Calculated properties

PET-OMAD-S (machine-learned potential) gives calcite-type sodium nitrate (biaxial ε_∥ = +1.2%, (0001) plane) an atomic volume of 12.6 Å^3/atom. As measured, unstrained NaNO3 (R-3c) has a volume of 12.48 Å³/atom (293 K, diffraction).

DFT-LDA predicts that γ-triphosphorus pentanitride (biaxial ε_∥ = -3.6%, (001) plane) has an average electron effective mass of 1.22 m_e.

DFT (PBEsol) predicts that Ni₄GeSi₃ in R3 (biaxial ε_∥ = -2.4%, (0001) plane) has a near-Fermi-level density of states (DOS, window half-width ≈ 0.2 eV) of 0.387 states/eV per atom, an E(ε) − E(0) of 11.83 meV/atom and an average in-plane normal stress (+ tensile, − compressive) of -6.766 GPa.

MACE-MPA-0+D3(BJ) (machine-learned potential) predicts that CaK₂C₂O₆ in R3̄m (ε_[11̄00] = +3%, uniaxial) has an atomic volume of 14.2 Å^3/atom. In experiments on unstrained CaK2C2O6 (R-3m), the volume is 13.83 Å³/atom (diffraction).